First-principles data

Calculations on AlPO4·H2O in P1, triclinic with DD-r2SCANH yield an Eg^dir − Eg (DD-r2SCANH) of 0.01 eV.

Calculations on Ni3Sc3SiAs2 in P-62m, hexagonal with DFT (r2SCAN) yield a V/N of 14.9 Å^3/atom.

With DFT (PBEsol), we obtain for ZnBaSi in P-6m2, hexagonal an E_f of -0.40 eV atom⁻¹.

Calculations on beta-BiAgSe2 with hybrid DFT (HSE06) yield a calculated VBM–CBM gap of 0.70 eV. In the lab, BiAgSe2 (P-3m1) shows a band gap of 0.6 eV (at an unstated temperature).

With hybrid DFT (HSE06), we obtain for TaCuS3 in Pnma, orthorhombic a V/N of 20.2 Å^3/atom. As measured, it has a volume of 19.80 Å³/atom (diffraction).

Calculations on FeRbCl4 in R3, rhombohedral with r2SCAN+U+rVV10 yield a V/N of 25.8 Å^3/atom. When FeRbCl4 (Pnma) is measured, the volume is 31.08 Å³/atom (293 K, diffraction).

With LDA against the same mixture, we obtain for Pt2Mo in Immm, orthorhombic (compare: mixture) an energy above the competing phase assemblage in the local-density approximation of -76 meV/atom.

With DFT (PBE), we obtain for Ti2FeCoO6 in R3, rhombohedral a V/N of 10.4 Å^3/atom.

Calculations on V4Na5O8 in P-3m1, trigonal with DFT (r2SCAN) yield a density ρ of 3.87 g/cm^3, a crystal binding energy relative to isolated atoms of 4.99 eV atom⁻¹ and a DOS at the Fermi level of 0.112 per eV per atom.

Calculations on SrSO3 in R3m, rhombohedral with DFT (r2SCAN) yield an E_f of -2.20 eV atom⁻¹. In the lab, SrSO3 (phase not stated) shows a formation enthalpy of -1177 kJ/mol (298 K).

With hybrid DFT (HSE06), we obtain for Ba3B4O8Cl2 in P2/c, monoclinic a calculated VBM–CBM gap of 5.89 eV.

Calculations on Na4TeO5 in C2/c, monoclinic with DFT (PBE) yield a V/N of 13.5 Å^3/atom. As measured, Na4TeO5 (P-1) has a volume of 11.88 Å³/atom (diffraction).

Calculations on VO2 in I4/mmm, tetragonal with r2SCAN+U yield an E_f of -2.29 eV atom⁻¹. When V2O4 (monoclinic distorted rutile, P21/c) is measured, the formation enthalpy is -341.2 kcal/mol (298.15 K).

Calculations on Hf8B3Te6 in R-3m, rhombohedral with r2SCAN+rVV10 (remark: the magnetic order is undecided) yield a net magnetic moment μ of 0.10 μ_B/atom.

Calculations on Mn5Li4O12 in C2, monoclinic with r2SCAN+U yield a density ρ of 4.20 g/cm^3.

With DFT (r2SCAN), we obtain for HgWO4 in I41/amd a V/N of 15.1 Å^3/atom. Experiment gives HgWO4 (C2/c) a volume of 13.47 Å³/atom (295 K, diffraction).

Calculations on Pb2Tl3Pd3Cs2 in R-3m, rhombohedral with DFT (r2SCAN) yield a density ρ of 8.60 g/cm^3, an energy relative to competing phases of 42 meV/atom, a crystal binding energy relative to isolated atoms of 2.81 eV atom⁻¹ and a DOS at the Fermi level of 0.62 per eV per atom.

With r2SCANh, we obtain for TaBa2SbO6 in R3, rhombohedral a net magnetic moment μ of 0.00 μ_B/atom.

With r2SCAN+rVV10, we obtain for GdClF in R3m, rhombohedral a calculated VBM–CBM gap of 0.98 eV.

With DFT (PBE), we obtain for Au3Cs2Se2Cl in R-3m, rhombohedral a density ρ of 5.79 g/cm^3, an energy relative to competing phases of 48 meV/atom and a crystal binding energy relative to isolated atoms of 2.98 eV atom⁻¹.

With hybrid DFT (HSE06), we obtain for Al3Na5K6H18 in Cmmm, orthorhombic a calculated direct band gap of 1.04 eV.

Calculations on Sr3WO6 in Cc with hybrid DFT (HSE06) yield a calculated direct band gap of 4.60 eV.

Calculations on Bi2CoZr6 in P-62m, hexagonal with DFT (r2SCAN) yield a net magnetic moment μ of 0.00 μ_B/atom.

Calculations on Ni3CoMg2 in P6_3/mmc, hexagonal (no spin) with DFT (r2SCAN) yield an E_f of -0.04 eV atom⁻¹.

With DFT (r2SCAN), we obtain for ordered inverse spinel SnMg2O4 in P4_122, tetragonal an E_f of -2.51 eV atom⁻¹.

Calculations on AlBO3 in C2/c, monoclinic with G0W0 with the Bethe-Salpeter equation (from r2SCAN) yield a lowest G₀W₀-BSE excitation energy at Q = 0 of 9.74 eV and a calculated excitonic binding energy entering the optical bandgap of 0.65 eV.

Calculations on BeNi3V2 in P6_3/mmc, hexagonal with DFT (r2SCAN) yield a maximum on-site magnetic moment of 1.31 μ_B, a saturation magnetisation μ_0M_s of 0.68 T, a spin polarization ratio at the Fermi energy (absolute value) of 22 % and a magnetic energy difference ΔE = E_other − EFM (lowest-energy other order) of 42 meV per magnetic atom.

With DFT (r2SCAN), we obtain for Li9Mn4Ti3O16 in R3 a net magnetic moment μ of 0.53 μ_B/atom.

With DFT (r2SCAN), we obtain for Ti3Mn2LiO8 in C2/m, monoclinic a net magnetic moment μ of 0.00 μ_B/atom.

Calculations on HfLi2P2 in P-3m1, trigonal with DFT (r2SCAN) yield a net magnetic moment μ of 0.00 μ_B/atom.

Calculations on NiNpB4 in I4/mmm, tetragonal with DFT (r2SCAN) yield an E_f of -0.17 eV atom⁻¹.

With DFT (r2SCAN), we obtain for CrTi2C3 in P-3m1, trigonal a V/N of 9.6 Å^3/atom.